DFT results

Calculations on B2 KCl in Pm-3m with DFT-HSE06 yield a calculated electronic band gap of 6.52 eV. Measurements on KCl (Fm-3m) find a band gap of 8.5 eV.